First-principles data

GGA-PBEsol gives AgGaTeS in I212121 (remark: without LO-TO splitting) a highest Γ-point phonon frequency of 312 cm⁻¹.

MACE-MPA-0 (machine-learned potential) gives BaGaBO4 in Pnma a Hill shear modulus of 40.82 GPa, an isotropic Young's modulus in the Voigt–Reuss–Hill (VRH) scheme of 107.5 GPa, a Poisson's ratio (Voigt–Reuss–Hill average) of 0.317, an aggregate compressional wave velocity V_P of 5.461 km/s, an aggregate shear-wave velocity V_S of 2.828 km/s and a Debye temperature (elastic) of 399.8 K.

GGA-PBEsol predicts that TiSn2O6 in P-31m (same cell size and shape as ZrSn2O6) has a compression modulus of 140 GPa.

PET-MAD-S 1.6 (machine-learned potential) predicts that BaTi2O5 in Pnma (under uniaxial strain of +1.6% in the [010] direction) has a mean atomic volume of 13.8 Å³/atom. When unstrained BaTi2O5 (C2) is measured, the volume is 12.70 Å³/atom (293 K, diffraction).

MACE-MPA-0 (machine-learned potential) gives KNaTa2O6 in Amm2 (+3% biaxial strain in the (001) plane) a mean atomic volume of 13.4 Å³/atom.

GGA-PBEsol predicts that W6Si3C2N in P2 (-0.5% biaxial strain in the (001) plane) has a density of states within about 0.4 eV of the Fermi energy of 0.465 states/eV per atom, an E(ε) − E(0) of 0.846 meV/atom and a mean in-plane stress (negative in compression) of -2.318 GPa.

PET-OMat-S (machine-learned potential) gives cubic LaTiO3 in Pm-3m a mean atomic volume of 12.4 Å³/atom. In the lab, LaTiO3 (Pm-3m) shows a volume of 12.05 Å³/atom (diffraction).

PET-OMAD-S+D3(BJ) (machine-learned potential) gives AlOBr in Pmmn a mean atomic volume of 15.8 Å³/atom.

PET-OMat-S (machine-learned potential) predicts that W2Mo5Co in Pmmm has a mean atomic volume of 15.3 Å³/atom.

r²SCAN gives ε-Au3In (shear strain of +0.75% between the [010] and [100] directions) a density of states within about 0.2 eV of the Fermi energy of 0.292 states/eV per atom, an E(ε) − E(0) of 0.121 meV/atom and a tangential stress of 0.258 GPa.

r²SCAN gives TaCo2 in Fd-3m (pressurized to 3 GPa) (remark: doubtful) a mean atomic volume of 12.7 Å³/atom. Experimentally, TaCo2 (Fd-3m) at ambient pressure has a volume of 12.59 Å³/atom (diffraction).

GGA-PBEsol predicts that Sr2UCdO6 in Fm-3m has a mean atomic volume of 15.4 Å³/atom.

MS1 gives Sc3As2Te in P-3m1 a mean atomic volume of 22.3 Å³/atom.

HSEsol gives C4H20B4Cl2N2O6 in P-1 a theoretical band-gap energy of 5.33 eV.

vdW-DF3-opt2 gives Sc4ZrO in C2/c (under uniaxial strain of +4.5% in the [100] direction) a density of states within about 0.4 eV of the Fermi energy of 1.230 states/eV per atom.

PBEsol+SOC predicts that CoCuAgAl3 in I4/mmm has a density of states within about 0.4 eV of the Fermi energy of 0.383 states/eV per atom.

SevenNet-0 (machine-learned potential) gives RuCuAl3 in I4mm (shear strain of +4.5% between the [110] and [001] directions) an E(ε) − E(0) of 3.342 meV/atom and a tangential stress of 1.745 GPa.

r²SCAN predicts that MgHgCdS3 in P3m1 has a lattice parameter along the a axis of 4.123 Å, a c-axis lattice parameter of 20.14 Å, a D_calc of 4.857 g/cm3 and an average distance from each atom to its closest neighbor of 2.501 Å.

MACE-MPA-0 (machine-learned potential) predicts that NaCd2InS4 in Cm has a ΔE_f of -0.73 eV/atom.

vdW-DF-cx gives Co3Ni in P-6m2 (pressurized to 8 GPa) a density of states within about 0.2 eV of the Fermi energy of 0.955 states/eV per atom, an average band velocity magnitude at E_F of 3.049 10⁵ m/s, a spin polarization near the Fermi level of -65.17 % and a maximum spin magnetic moment on a single atom of 1.545 μB.

rev-vdW-DF2 predicts that ordered PtS0.2Se0.8Te in P3m1 ((0001) biaxial strain, ε = +1%) has a mean atomic volume of 22.4 Å³/atom.

PBE0 predicts that ordered Pb2CdTe2.5Se0.5 in C2/m (-3% biaxial strain in (001), no Poisson relaxation) has an E(ε) − E(0) of 19.03 meV/atom and a mean in-plane stress (negative in compression) of -3.434 GPa.

mBEEF gives ZnBi2 in P-3m1 an average band velocity magnitude at E_F of 7.904 10⁵ m/s.

r²SCAN+rVV10 gives WTe2 in P-6m2 (-1.5% biaxial strain in the (0001) plane) an E(ε) − E(0) of 5.893 meV/atom and a mean in-plane stress (negative in compression) of -2.409 GPa.